Task: estimate the r²SCAN+D3(BJ) result for C2H3N [P2_1/c] (remark: without LO-TO splitting).
Answer: highest zone-center phonon frequency 3127 cm-1
Measurements on it find a highest zone-centre phonon of 3000 cm⁻¹ (81 K, infrared transmission).

Q: What does DFT-r2SCAN give for IrAlO4 [I4_1md] (-1% strain applied along the [110] axis)?
A: The volume is 9.8 Å³/atom.

Task: estimate the MACE-MPA-0 (machine-learned potential) result for MoIrRh3Ni3 [P-4m2].
Answer: volume 13.3 Å³/atom

Task: estimate the DFT-r2SCAN result for GdAgS2 [R-3m].
Answer: shear modulus (Hill average) 15.62 GPa, Young's modulus (Hill average) 43.61 GPa, elastic constant C11 131.7 GPa, elastic constant C12 59.45 GPa, elastic constant C13 49.29 GPa and elastic constant C33 77.29 GPa

Q: What does TM give for MnMoF6 [P6_3/mmc] (remark: doubtful: it includes the strain energy of another functional's geometry)?
A: The formation energy is -1.99 eV/atom.

Q: What does DFT-PBEsol give for K2NiF4-type Ca2GeO4 ((100) biaxial strain, ε = -0.75%)?
A: The calculated smallest direct gap is 3.852 eV.

Q: What does DFT-r2SCAN give for HfPd5Al4 [P4/mmm]?
A: The formation energy is -0.84 eV/atom.

Task: estimate the rVV10 result for CrPdP [P-62m] (magnetic moments in a 120° arrangement).
Answer: net magnetic moment 0.00 μB/atom

Q: What does DFT-PBEsol give for LiLa2NbO6 [P2_1/c]?
A: The bulk modulus is 103 GPa.

Task: estimate the DFT-r2SCAN result for Mg2Y2Rh4SnSi3 [C2/m] (46% unlike-species pairs, P-1 ordering).
Answer: density 6.628 g/cm³, mean distance to the nearest neighbour 2.574 Å, lattice constant a 13.46 Å, lattice constant b 8.513 Å, lattice constant c 9.956 Å and β of the conventional cell 132.4 °

Q: What does PET-OMat-S+D3(BJ) (machine-learned potential) give for InGaCl6 [C2] (using the InAlCl6 cell parameters)?
A: The shear modulus (Hill average) is 9.22 GPa, the Young's modulus (Hill average) is 23.73 GPa and the Poisson's ratio (Hill average) is 0.287.

Task: estimate the LC-ωPBE result for Si-III (+3% strain applied along the [110] axis).
Answer: energy relative to the unstrained cell 10.40 meV/atom and uniaxial stress, positive in tension 6.193 GPa

Task: estimate the BEEF-vdW result for TiAlCu3 [R-3m] (57% unlike-species pairs, R-3m ordering) (remark: doubtful: it includes the strain energy of another functional's geometry).
Answer: formation energy -0.13 eV/atom

Q: What does DFT (LDA) give for C15 ZrCo2 [Fd-3m]?
A: The volume is 12.8 Å³/atom.
When ZrCo2 (Fd-3m) is measured, the volume is 13.89 Å³/atom (diffraction).

Task: estimate the DFT-r2SCAN result for Ba2In5Al3 [P-4m2] (at 2 GPa).
Answer: change in volume -3.888 %

Task: estimate the AM05 result for AgZn5 [Cmmm].
Answer: density of states within about 0.2 eV of the Fermi level 0.294 states/eV per atom